LaMg (Pm-3m), on the lattice of LaHg
functional: MS2
calculated band gap: 0.00 eV
expt.: unstrained LaMg (Pm-3m): band gap 0 eV (a metal, no gap)

B2NP (Cmm2), at 3 GPa
functional: PBE+D3(BJ)
calculated band gap: 0.00 eV

silicon monophosphide (SiP) (C2/m)
functional: HSE06
calculated band gap: 1.51 eV
expt.: SiP (Cmc21): band gap 1.71 eV

SnGeSi2O8 (Pm), -0.75% biaxial strain in the (001) plane
functional: HSE06@PBE
calculated band gap: 4.34 eV